Calculated properties

CrTiCN (P4/mmm), -1% uniaxial strain along [100] by DFT (r2SCAN) (remark: not the ground state) => average DOS within approximately ±0.2 eV of the Fermi level 0.224 states/eV per atom, mean Fermi speed 3.761 10⁵ m/s, spin polarization near the Fermi level 50.99 %, largest atomic spin magnetic moment 2.265 μ_B
BiNaF₂Br₂ (P4mm) by DFT (PBE) => lowest optical-branch frequency at the BZ center (negative for an imaginary mode) -42.51 1/cm
LiNaTe (Pnma) by PET-OMat-S (machine-learned potential) => average volume per atom 24.8 Å^3/atom; vs experiment: volume 25.07 Å³/atom (diffraction)
AlNaAsI (Fmmm), biaxially strained by +1% in the (010) plane by MACE-MPA-0+D3(BJ) (machine-learned potential) => strain energy 1.162 meV/atom, average in-plane normal stress (+ tensile, − compressive) 0.706 GPa
Cs3AgS (P63/mmc) by DFT (PBE) (remark: doubtful: it includes the strain energy of another functional's geometry) => formation energy -0.51 eV atom⁻¹
HfIr3 (Pm-3m) by DFT (LDA) => lowest optical-branch frequency at the BZ center (negative for an imaginary mode) 138.8 1/cm
ordered Mg₀.₅Cd₀.₅S (I4̄2d) by MACE-MPA-0 (machine-learned potential) => B_0 53 GPa
Fe₃Si (Pm3̄n) by DFT (PBE) => average DOS within approximately ±0.2 eV of the Fermi level 0.788 states/eV per atom, spin polarization near the Fermi level -10.59 %, largest atomic spin magnetic moment 2.199 μ_B; vs experiment: Fe3Si (DO3 ordered, Fm-3m): ordered moment 1.35 μB (for Fe, polarized neutron diffraction)
wurtzite GaP by PBE+D4 => total energy per atom referenced to the zinc-blende (B3) structure 11.96 meV/atom
FeCl₃, two-dimensional (2D) nanosheet by DFT (LDA) (remark: doubtful) => average electron effective mass 1.26 m_e
GeSiO4 (I-4), +0.75% biaxial strain in the (001) plane by DFT (PBE) => unit-cell parameter a 5.085 Å, unit-cell parameter c 7.466 Å, density 2.833 g/cm3, mean NN distance 1.657 Å, shortest Ge–neighbor distance in the first coordination shell 1.755 Å, longest Ge bond length in the first coordination shell 1.755 Å
rutile MgF₂ (P4₂/mnm), biaxially strained by -2.4% in the (001) plane by r2SCAN+D3(BJ) => lowest optical-branch frequency at the BZ center (negative for an imaginary mode) 49.00 1/cm, average electronic part of the relative permittivity 1.965, n_avg (long-wavelength limit, mean over directions) 1.402, Δn (n_e − n_o) 0.018; vs experiment: unstrained MgF2 (P42/mnm): refractive index 1.385 (at 546 nm), size of the birefringence 0.012 (single crystal, at 589.3 nm); unstrained MgF2 (rutile, P42/mnm): electronic permittivity 1.9